Task: estimate the PET-OMat-S (machine-learned potential) result for monoclinic Ni2CoFe2Mn (P2/m).
Answer: ΔEf -0.01 eV atom⁻¹

Q: What does PET-OMAD-S (machine-learned potential) give for tetragonal ordered K0.5Na0.5AlTe2 (I422) (uniaxially strained by +3% along [001], zero transverse strain)?
A: The frequency of the lowest Γ-point optical mode (negative values denote imaginary frequencies) is 50.76 cm^-1.

Q: What does GFN1-xTB (tight binding) give for monoclinic Bi3SbSeTe5 (Cm)?
A: The V/N is 29.6 Å^3/atom.

Q: What does PBE give for LiNbS3 (R3c)?
A: The me* is 0.64 m_0.

Task: estimate the PBE result for InGa2AlO6 (R3) (-1.5% biaxial strain in the (0001) plane).
Answer: strain perpendicular to the (0001) plane 1.090 %

Task: estimate the AM05 result for monoclinic ReW3V4Zr4 (C2/m) (+2% [100] uniaxial strain) (remark: doubtful).
Answer: electronic density of states near the Fermi level (within about 0.4 eV) 0.927 states/eV per atom

Q: What does PBE give for half-Heusler NiTiSi?
A: The Hill-averaged shear modulus GH is 92.99 GPa, the E_Hill is 234.2 GPa, the C11 is 271.9 GPa, the C12 is 107.1 GPa and the C44 is 100.8 GPa.

Q: What does PBEsol give for cubic Hf3SnGe4 (P-43m)?
A: The V/N is 28.2 Å^3/atom.

Task: estimate the PBEsol result for rhombohedral ZnNiLa2O6 (R-3) (-1.5% [0001] uniaxial strain) (remark: without LO-TO splitting).
Answer: highest optical phonon frequency at Γ 646 cm^-1

Task: estimate the LDA result for layered Li2MnO3 (C2/m) (-0.8% uniaxial strain along [010]) (remark: doubtful).
Answer: hole eff. mass (directional harmonic avg.) 3.309 m_0

Task: estimate the PBE result for tetragonal ordered Ge0.5Sn0.5Se0.25Te0.75 (P4/mmm).
Answer: unit-cell parameter a 4.335 Å, lattice parameter c 12.32 Å, ρ 6.056 g/cm3 and nearest-neighbor distance averaged over all atoms 3.030 Å

Q: What does LAK give for tetragonal AuCuAg (I4mm) (remark: doubtful)?
A: The average electron speed at the Fermi level is 10.96 10⁵ m/s.

Task: estimate the PET-OMat-S (machine-learned potential) result for WCrP2I2 (P-6m2) (remark: doubtful: it includes the strain energy of another functional's geometry).
Answer: ΔEf 0.39 eV atom⁻¹

Q: What does Tersoff (force field) give for Ge (P43212)?
A: The Hill-averaged shear modulus GH is 22.03 GPa, the E_Hill is 54.14 GPa, the total energy per atom referenced to the hexagonal diamond (lonsdaleite) phase is 484.7 meV per atom, the Poisson's ratio from the Hill-averaged bulk and shear moduli is 0.229, the HV (empirical estimate) is 3.327 GPa and the vL (polycrystal) is 3.364 km s⁻¹.
Experiment gives Ge (Fd-3m) a shear modulus of 54.8 GPa, a Young's modulus of 138 GPa, a Knoop hardness of 750 kgf/mm², or 7.35 GPa and a longitudinal speed of sound of 5.4 km/s. Experiment gives Ge (cubic, Fd-3m) a Poisson's ratio of 0.278.

Q: What does LDA give for tetragonal TiHf2SiO8 (I-4m2)?
A: The unit-cell parameter a is 6.618 Å, the lattice parameter c is 6.110 Å, the ρ is 6.962 g/cm3, the nearest-neighbor distance averaged over all atoms is 1.771 Å, the smallest first-neighbour distance of titanium is 1.774 Å and the maximum distance from Ti to its first-shell neighbors is 1.774 Å.

Q: What does PBEsol give for trigonal ordered Sc0.5Al0.5N (P3m1) (-2.4% [11-20] uniaxial strain)?
A: The V/N is 12.2 Å^3/atom.

Q: What does PBE give for B2 GaCo (Pm-3m)?
A: The net magnetization is 0.04 μB/atom.

Task: estimate the PBEsol result for PdNiSn2 (Pmn21).
Answer: electronic density of states near the Fermi level (within about 0.2 eV) 0.265 states/eV per atom

Q: What does PBEsol give for hexagonal indium monoselenide (InSe) (P63mc) (remark: doubtful)?
A: The average electron speed at the Fermi level is 4.584 10⁵ m/s.

Task: estimate the PW91 result for a sheet of ZrSSe.
Answer: VBM depth below vacuum 5.74 eV

Task: estimate the HSE06@PBE result for a sheet of germanium monoselenide (GeSe) (ε_biax = -2% in plane) (remark: doubtful: the k-points may have missed a band edge, or a crossing of bands).
Answer: VBM depth below vacuum 4.05 eV

Task: estimate the PBEsol result for PdNi3Sn4 (Pm).
Answer: V/N 17.0 Å^3/atom

Task: estimate the LDA result for orthorhombic SnSi2CGe2 (Imm2).
Answer: V/N 18.6 Å^3/atom

Q: What does LDA give for a sheet of LaTe2I2?
A: The VBM depth below vacuum is 5.92 eV.

Task: estimate the MACE-MPA-0 (machine-learned potential) result for Sr2NbTiO6 (P4/mmm).
Answer: frequency of the lowest Γ-point optical mode (negative values denote imaginary frequencies) 72.71 cm^-1

Task: estimate the r²SCAN result for Mg4CuO5 (R-3m).
Answer: calculated Eg 0.00 eV

Task: estimate the LDA result for orthorhombic ordered PbS0.5Se0.5 (Pmm2) (+0.5% [010] uniaxial strain).
Answer: calculated min. direct gap 0.360 eV
Measurements on unstrained PbS0.5Se0.5 (alloy, Fm-3m) find a band gap of 0.33 eV (300 K).

Task: estimate the PBE+D3(BJ) result for tetragonal Fe4AsPCl2 (P4mm) ((001) biaxial strain, ε = +3%).
Answer: strain perpendicular to the (001) plane -2.267 %

Q: What does SevenNet-l3i5 (machine-learned potential) give for hexagonal FeNi (P-6m2) (-0.8% [1-100] uniaxial strain)?
A: The strain energy is 0.219 meV per atom and the axial stress under uniaxial loading (tensile positive) is -0.769 GPa.

Task: estimate the PBE result for wurtzite InSb (P63mc) (+2.4% uniaxial strain along [1-100], other dimensions held).
Answer: strain energy 3.944 meV per atom and axial stress under uniaxial loading (tensile positive) 1.459 GPa

Q: What does r²SCAN+rVV10 give for rhombohedral AlPSe3 (R-3)?
A: The calculated Eg is 0.00 eV.

Task: estimate the SevenNet-l3i5 (machine-learned potential) result for MoNbCN (P4/mmm).
Answer: B0 317 GPa